Simulation summary

- (110) tetragonal ordered Hf₀.₅Zr₀.₅O₂ surface [I4₁/a], 3.6 Å thick film: HSE06@PBE electron affinity 1.73 eV
- MoS2, sheet: PET-OMat-S (machine-learned potential) energy of formation -0.90 eV per atom
- trigonal InGa₅P₂As₄ [P3m1]: DFT-PBEsol calculated gap between filled and empty levels 0.066 eV
- TaMoSe4, As substituting for Se (next to 1 Mo and 2 Ta) in a sheet, 1 in 24: DFT-PBE substitution energy 1.67 eV
- tetragonal cadmium(II) oxide (CdO) [P4₂/mnm], (100) surface plane, 6.1 Å thick film: PBE+D3 (remark: doubtful: it includes the strain energy of another functional's geometry) surface energy 0.80 J/m² [experimental value: CdO (Fm-3m): mean surface energy 0.5 J/m² (rough surface enthalpy from heat of dissolution of powder, heat of solution calorimetry)]
- Ge3Si7 [Cm], neutral Si vacancy (site 3 of 7), 30-atom cell, Si-rich: MS2 (remark: doubtful: it includes the strain energy of another functional's geometry) defect formation energy 4.36 eV
- orthorhombic stannous oxide (SnO) [Pmn2₁], ultrathin sheet, 4 layers thick: PBE+D3(BJ) ionization potential 4.88 eV [experimental value: SnO (P4/nmm): ionisation energy 4.65 eV (film, p-type, measured in air, photoelectron spectroscopy in air)]
- Hf2CN [R-3m], Zr substituting for Hf (next to 3 C and 3 N), under -0.5% of biaxial strain in the (0001) plane ({111} on the underlying cubic axes), 1 in 16: DFT-PBEsol lattice constant a 3.206 Å, lattice constant c 31.61 Å, mean distance from the doped site to its 6 nearest neighbours 2.294 Å, change in volume per atom 0.141 %
- orthorhombic W₂MoReSe₈ [Pmm2]: rev-vdW-DF2 density of states within about 0.4 eV of the Fermi level 0.227 states/eV per atom
- B20 nickel monosilicide, neutral Hᵢ center, supercell size: 32 atoms: DFT-PBEsol density of states within about 0.4 eV of the Fermi level 0.369 states/eV per atom
- rhombohedral ordered In₀.₅Ga₀.₅AlO₃ [R3], Si_{In} center, 1 out of 4: DFT-PBEsol substitution energy -0.09 eV
- 3R-niobium disulphide [R3m], ultrathin sheet, 2 layers thick: PBE+D3(BJ) work function 6.08 eV
- beta-YDS: SevenNet-l3i5 (machine-learned potential) volume 13.4 Å³ per atom [experimental value: volume 12.91 Å³/atom (100 K, diffraction)]
- orthorhombic ordered Si₀.₅Sn₀.₂₅Ge₀.₂₅O₂ [Cmm2], neutral Vac_{Si} center (site 2 of 2), supercell size: 24 atoms: LAK net spin moment of the cell 4 μB, largest spin moment on one atom 0.558 μB
- trigonal ordered HfSe₁.₅S₀.₅ [P3̄m1]: PBE+D3(BJ) volume 23.7 Å³ per atom
- tetragonal In₄NSb₃ [P4̄m2], Cd_{In} center (next to 2 N), 25% Cd doping: DFT (LDA) density of states within about 0.4 eV of the Fermi level 0.235 states/eV per atom
- (100) cubic germanium monotelluride surface [Fm3̄m], 12.0 Å thick film: DFT (r2SCAN) electron affinity 3.82 eV [experimental value: GeTe (R3m): electron affinity 4.2 eV (2e+20 carriers per cm³, from Al-Al2O3-GeTe junction, tunnelling)]
- tetragonal Hf₂Au [I4/mmm], neutral Vac_{Au} center, (001) biaxial strain ε = -0.75%, 27-atom cell, Hf-rich limit: DFT-PBEsol defect formation energy 0.93 eV
- Ba₂SnPbO₆, (100)-oriented slab, approximately 9 Å thick: vdW-DF-C09 calculated smallest direct gap 0.443 eV
- cubic Au₂Pb [Fd3̄m], Bi_{Pb} center, 1 out of 8: PET-MAD-S 1.6 (machine-learned potential) substitution energy 0.14 eV
- monoclinic MnZnCl₄ [C2/m], ultrathin sheet, thickness 1 layer: r²SCAN+rVV10 net moment 0.83 μB per atom
- monoclinic V₂MoO₈ [Cm], ultrathin sheet, 2 layers thick: B3LYP calculated band gap 2.20 eV
- orthorhombic hafnium germanate (HfGeO₄) [Cmmm], (100) surface plane, 13.1 Å thick film: HSE06@PBE ionization potential 9.15 eV
- rhombohedral InGaMgO₄ [R3m], Pb_{In} center, 1 out of 4: PET-OMat-S+D3(BJ) (machine-learned potential) substitution energy 2.24 eV